tetragonal SrO₃ (space group P4̄2₁m) by DFT (PBEsol) (remark: without LO-TO splitting) => ω_max(Γ) 889 cm⁻¹
tetragonal W₂Ta₃Ni (space group P4/mmm) by PET-OMat-S (machine-learned potential) (remark: without LO-TO splitting) => ω_max(Γ) 199 cm⁻¹
Ti6GaN (space group R-3) by MACE-MPA-0 (machine-learned potential) (remark: without LO-TO splitting) => ω_max(Γ) 505 cm⁻¹
CO2 (space group P42/mnm) by r²SCAN+rVV10 (remark: without LO-TO splitting) => ω_max(Γ) 2365 cm⁻¹; vs experiment: CO2 (alpha-CO2 (cubic), Pa-3): highest zone-centre phonon 2344 cm⁻¹ (film, 65 K, infrared transmission spectroscopy)
tetragonal Be₂Mg₃SSe₄ (space group I4̄m2) by r2SCAN meta-GGA (remark: without LO-TO splitting) => ω_max(Γ) 527 cm⁻¹
monoclinic Fe₅Ni₄Si₃ (space group C2/m) by SevenNet-0 (machine-learned potential) (remark: doubtful: it relaxed to a cell whose proportions differ from the given one's by over 8%; without LO-TO splitting) => ω_max(Γ) 374 cm⁻¹
monoclinic ZrWV₂C₄ (space group C2/m) by DFT (PBEsol) (remark: without LO-TO splitting) => ω_max(Γ) 701 cm⁻¹
triclinic C₁₈H₁₀F₂N₂O₄ (space group P1̄), 3 GPa by rVV10 (remark: without LO-TO splitting) => ω_max(Γ) 3223 cm⁻¹
monoclinic BaMg₂Si₂O₇ (space group C2/c), (001) plane strained biaxially by +1.5% by rigid-ion Morse (force field) (remark: without LO-TO splitting) => ω_max(Γ) 946 cm⁻¹
IrRu6 (space group R-3m) by SevenNet-l3i5 (machine-learned potential) (remark: without LO-TO splitting) => ω_max(Γ) 218 cm⁻¹
IrCo4Ni (space group P3m1) by MACE-MPA-0 (machine-learned potential) (remark: without LO-TO splitting) => ω_max(Γ) 250 cm⁻¹
cubic Mg₂Ru₂O₇ (space group Fd3̄m) by SevenNet-0 (machine-learned potential) (remark: without LO-TO splitting) => ω_max(Γ) 689 cm⁻¹
trigonal ZrTa₂SiC₄ (space group P3m1) by PET-MAD-S 1.6 (machine-learned potential) (remark: without LO-TO splitting) => ω_max(Γ) 800 cm⁻¹
orthorhombic C₅H₅BrClN (space group Pca2₁), 1 GPa by PET-OMat-S+D3(BJ) (machine-learned potential) (remark: without LO-TO splitting) => ω_max(Γ) 3177 cm⁻¹
tetragonal Cu₄Ni (space group I4/mmm) by PET-OMat-S (machine-learned potential) (remark: without LO-TO splitting) => ω_max(Γ) 265 cm⁻¹
tetragonal SrPtSi₃ (space group I4mm) by DFT (PBEsol) (remark: without LO-TO splitting) => ω_max(Γ) 371 cm⁻¹
PbCd3S3Se (space group R3m) by PET-OMAD-S (machine-learned potential) (remark: without LO-TO splitting) => ω_max(Γ) 291 cm⁻¹
rhombohedral WHf₄C₅ (space group R3m) by PET-OMAD-S (machine-learned potential) (remark: without LO-TO splitting) => ω_max(Γ) 761 cm⁻¹
orthorhombic PbBe₃S₃Se (space group Pmm2) by PET-OMat-S (machine-learned potential) (remark: without LO-TO splitting) => ω_max(Γ) 587 cm⁻¹
La2Sb2Te3 (space group R-3m) by DFT-LDA (remark: without LO-TO splitting) => ω_max(Γ) 150 cm⁻¹
cubic TaWNiAl (space group F4̄3m) by DFT (PBEsol) (remark: without LO-TO splitting) => ω_max(Γ) 290 cm⁻¹
GeSn4S2Te3 (space group I4/mmm) by PET-MAD-S 1.6 (machine-learned potential) (remark: without LO-TO splitting) => ω_max(Γ) 165 cm⁻¹
hexagonal Xe (space group P6₃/mmc), 1.5 GPa by PET-OMat-S+D3(BJ) (machine-learned potential) (remark: without LO-TO splitting) => ω_max(Γ) 56 cm⁻¹
tetragonal SrTlAlSe₄ (space group P4/nbm) by MACE-MPA-0 (machine-learned potential) (remark: without LO-TO splitting) => ω_max(Γ) 326 cm⁻¹